First-principles data

At the DFT (r2SCAN) level, AlIrMn [P6₃/mmc, No. 194] shows a calculated band gap Eg of 0.00 eV.
According to DFT (r2SCAN), Ba2CrS3 [P4/nmm] has a formation energy per atom of -1.91 eV per atom.
According to DFT (PBE), SiP₂O₇ (silicon pyrophosphate) [P6₃/m, No. 176] has a density of 2.79 g/cm3 and a cohesive energy (E_coh) of 5.61 eV per atom. In experiments on SiP2O7 (AIII, monoclinic, P21/c), the density is 3.046 g/cm³ (single crystal, X-ray density, X-ray diffraction).
According to DFT (r2SCAN), Li₂TeI₆ [P3̄1m, No. 162] has a clamped-ion permittivity ε∞ computed with the r2SCAN functional of 6.09.
According to DFT (r2SCAN), Cd3Sb5O14 [R-3m] has a density of states at the Fermi level of 0.076 per eV per atom.
According to r2SCAN+rVV10, Au2SiS4 [I222] has a calculated band gap Eg of 0.76 eV.
According to DFT (r2SCAN), Fe₄Sr₃O₈Cl₂ [C2/m, No. 12] has a formation energy per atom of -2.23 eV per atom.
According to DFT (r2SCAN), Ge (germanium) [R3̄m, No. 166] has a V/N of 22.7 A^3/atom. Experiment gives Ge (Fd-3m) a volume of 22.64 Å³/atom (298 K, diffraction).
According to DFT (r2SCAN), La₂BrCl₂ [C2/m, No. 12] has a formation energy per atom of -2.10 eV per atom.
According to DFT (r2SCAN), CaY3H6 [R-3m] has a magnetization M of 0.00 μ_B/atom.
At the DFT (r2SCAN) level, TiVH4 [P4/mmm] shows a V/N of 6.9 A^3/atom.
According to DFT (r2SCAN), beta-magnesium molybdate has a magnetization M of 0.00 μ_B/atom.
According to PBEsol, at 300 K with vibrations, Sn₃Pb₂NbCs₂ [Cmcm, No. 63] has a vibrationally corrected PBEsol equilibrium volume at 300 K of 43.50 A^3/atom.
According to r2SCAN+U, CrWOF4 [P-1] has a magnetization M of 0.00 μ_B/atom.
According to hybrid DFT (HSE06), LiTl2InF6 [Fm-3m] has a magnetization M of 0.00 μ_B/atom.
At the DFT (r2SCAN) level, Pd2HgGe [Cmcm] shows a magnetization M of 0.00 μ_B/atom.
According to DFT (r2SCAN), CuY₃Li₂Ge₃ [P6̄m2, No. 187] has a magnetization M of 0.00 μ_B/atom.
According to DFT (r2SCAN), RuMnBaNaO₆ [F4̄3m, No. 216] has a calculated band gap Eg of 0.00 eV.
According to r2SCAN+rVV10, Ra2CdAs2 [Cmc21] has a V/N of 34.6 A^3/atom.
According to r2SCAN+D4, Bi₂Ge₂SbTe₅ [R3̄m, No. 166] has a formation energy per atom of -0.13 eV per atom.
According to DFT (r2SCAN), PtNiCs₄Sb₄ [C2/m, No. 12] has a V/N of 39.0 A^3/atom.
According to DFT (PBE), Rb2KBiF6 [Fm-3m] has a calculated band gap Eg of 4.77 eV.
According to DD-RSH-CAM, BeO [P63mc] has a calculated band gap Eg of 11.69 eV. When BeO (wurtzite, P63mc) is measured, the band gap is 10.6 eV.
According to r2SCAN+rVV10, RuCo₃Fe₂Si₂ [P4̄m2, No. 115] has a formation energy per atom of -0.41 eV per atom.
At the DFT (r2SCAN) level, BeCr₅B₄ [P4/m, No. 83] shows a bulk modulus of 298 GPa.
According to r2SCAN+rVV10, CrLiSe₂ [P3̄m1, No. 164] (remark: the magnetic order is undecided) has a highest magnetic moment on any atom of 2.92 μB, a μ0M of 0.48 T and an E(lowest non-FM order) − E(FM) of 0.0 meV per magnetic atom.
According to PBE+U, La2MnPoO6 [Fm-3m] has a highest magnetic moment on any atom of 3.92 μB, a μ0M of 0.38 T, a modulus of the electron spin polarization P(EF) of 66 % and an E(lowest non-FM order) − E(FM) of 40 meV per magnetic atom.
According to DFT (PBE), Cr₃P₃N₈ [R3̄m, No. 166] has a formation energy per atom of -0.30 eV per atom.
According to r2SCAN+rVV10, AuCsF₃ [I4/mcm, No. 140] has a formation energy per atom of -1.92 eV per atom.
According to DFT (r2SCAN), NiMnThGe₂ [P4₂/mmc, No. 131] has a highest magnetic moment on any atom of 3.44 μB, a μ0M of 0.48 T, a modulus of the electron spin polarization P(EF) of 27 % and an E(lowest non-FM order) − E(FM) of 64.9 meV per magnetic atom.
At the DFT (r2SCAN) level, BeScP [P6₃/mmc, No. 194] shows a bulk modulus of 121 GPa.
At the DFT (r2SCAN) level, HgSrF₄ [I4₁/amd, No. 141] shows a formation energy per atom of -2.92 eV per atom.